Simulation summary

With DFT (PBEsol), we obtain for MnAu (space group Pm-3m, no. 221) (remark: not the ground state) a K0 of 136 GPa.
Calculations on SbO2 (space group Fm-3m, no. 225) with DFT (PBEsol) yield a K0 of 176 GPa. As measured, SbO2 (C2/c) has a bulk modulus of 105 GPa (powder, 296 K, synchrotron XRD in a diamond anvil cell).
Calculations on ordered Mg2Ge0.5Si0.5O4 (space group F-43m, no. 216) with MACE-MPA-0 (machine-learned potential) yield a K0 of 158 GPa.
With DFT (r2SCAN), we obtain for GaAs a K0 of 73 GPa. As measured, it has a bulk modulus of 75 GPa (cubic).
Calculations on HfIn2ZnO6 (space group P-6m2, no. 187) with SevenNet-l3i5 (machine-learned potential) yield a K0 of 146 GPa.
Calculations on Cr2ZnO4 (space group I41/amd, no. 141) with rigid-ion Morse (force field) (remark: doubtful) yield a K0 of 197 GPa. As measured, Cr2ZnO4 (spinel, Fd-3m) has a bulk modulus of 183.1 GPa.
Calculations on CaCdAlSi2 (space group P3m1) with MACE-MPA-0 (machine-learned potential) yield a K0 of 49 GPa.
Calculations on Bi2YO4Cl (space group P4/mmm, no. 123) with DFT (PBE) yield a K0 of 67 GPa.
With PET-OMat-S (machine-learned potential), we obtain for B20 RuSi a K0 of 192 GPa.
With DFT (r2SCAN), we obtain for hexagonal CdTe a K0 of 40 GPa. Experimentally, CdTe (F-43m) has a bulk modulus of 43.7 GPa.
Calculations on WTiV2O8 (space group Cmmm) with PET-OMat-S (machine-learned potential) yield a K0 of 196 GPa.
With PET-OMAD-S (machine-learned potential), we obtain for Bi2GaTl (space group P4/mmm, no. 123) a K0 of 45 GPa.
Calculations on fcc Ru with DFT (PBEsol) yield a K0 of 336 GPa. When Ru (hcp, P63/mmc) is measured, the bulk modulus is 320.8 GPa.
With DFT (PBEsol), we obtain for ordered In0.5Al0.5P (space group P3m1, no. 156) a K0 of 76 GPa.
With RPBE, we obtain for ordered CdS0.5Te0.5 (space group R3m, no. 160) a K0 of 36 GPa.
Calculations on NbBiN2Cl2 (space group Cmmm, no. 65) with SevenNet-l3i5 (machine-learned potential) yield a K0 of 101 GPa.